Benchmark for C28H10F8S4 (P21/c)

Volume
- calculated, r2SCAN+D3(BJ)+SOC: 11.28 Å³/atom
- calculated, HSE06+D3: 11.69 Å³/atom
- calculated, rVV10: 11.26 Å³/atom
- calculated, r2SCAN+D3(BJ): 11.27 Å³/atom
- lab: 11.56 Å³/atom (153 K, diffraction)